According to HSE06, KAgSe (P4/nmm) has a volume of 26.5 Å³/atom. Measurements on KAgSe (P4/nmm) find a volume of 25.84 Å³/atom (diffraction).